Volume: calculated and measured

tetragonal Lu2Ge2O7
- measured: 12.57 Å³/atom (diffraction)
- measured: 12.43 Å³/atom (diffraction)
- calculated, r²SCAN+D3(BJ)-ATM: 12.5 Å³/atom
- calculated, GGA-PBEsol: 12.53 Å³/atom
- calculated, r2SCAN meta-GGA: 12.58 Å³/atom
- calculated, MACE-MPA-0 (machine-learned potential): 12.72 Å³/atom

C8H4Br6 (P21/c)
- measured: 16.89 Å³/atom (100 K, diffraction)
- calculated, r²SCAN+rVV10: 16.55 Å³/atom

SrPtCd (Pnma)
- measured: 24.41 Å³/atom (298 K, diffraction)
- calculated, r²SCAN+rVV10: 23.82 Å³/atom
- calculated, GGA-PBE: 24.89 Å³/atom
- calculated, r2SCAN meta-GGA: 24.27 Å³/atom

NaNiF3 (Cmcm)
- measured: 11.26 Å³/atom (293 K, diffraction)
- calculated, GGA-PBEsol: 11.06 Å³/atom
- calculated, r²SCAN+rVV10: 10.78 Å³/atom
- calculated, r2SCAN meta-GGA: 10.96 Å³/atom
- calculated, MACE-MPA-0 (machine-learned potential): 11.74 Å³/atom
- calculated, GGA-PBE: 11.64 Å³/atom

ScVTe2O8 (P21/c)
- measured: 13.98 Å³/atom (298 K, diffraction)
- calculated, HSE06 hybrid DFT: 15.94 Å³/atom
- calculated, r²SCAN+rVV10: 13.61 Å³/atom

C18H10Cd2N4O12 (C2/m)
- measured: 10.63 Å³/atom (295 K, diffraction)
- calculated, r²SCAN+rVV10: 10.35 Å³/atom

trigonal Se (P3121)
- measured: 27.26 Å³/atom (diffraction)
- measured: 27.10 Å³/atom (diffraction)
- measured: 26.10 Å³/atom (diffraction)
- calculated, PET-OMat-S (machine-learned potential): 29.85 Å³/atom
- calculated, MACE-MPA-0 (machine-learned potential): 32.15 Å³/atom
- calculated, PBE+SOC: 29.85 Å³/atom
- calculated, GGA-PBE: 29.6 Å³/atom
- calculated, r2SCAN meta-GGA: 29.02 Å³/atom

K2Na2Sm4Nb2O13 (C2/c)
- measured: 14.97 Å³/atom (294 K, diffraction)
- calculated, r2SCAN meta-GGA: 14.95 Å³/atom

Mn2(PO4)F (C2/c)
- measured: 11.92 Å³/atom (diffraction)
- measured: 11.56 Å³/atom (diffraction)
- calculated, r²SCAN+U: 12 Å³/atom
- calculated, r²SCAN+rVV10: 11.78 Å³/atom

TmTe3 (Cmcm)
- measured: 28.79 Å³/atom (300 K, diffraction)
- calculated, rev-vdW-DF2: 29.33 Å³/atom
- calculated, GGA-PBE: 31.29 Å³/atom
- calculated, optB86b-vdW: 29.28 Å³/atom
- calculated, r²SCAN+rVV10: 29.26 Å³/atom

C6H6ClNO2 (P21/m)
- measured: 11.04 Å³/atom (293 K, diffraction)
- calculated, r²SCAN+rVV10: 10.46 Å³/atom

C10H6N4O4 (P21/c)
- measured: 10.96 Å³/atom (295 K, diffraction)
- calculated, r²SCAN+rVV10: 10.13 Å³/atom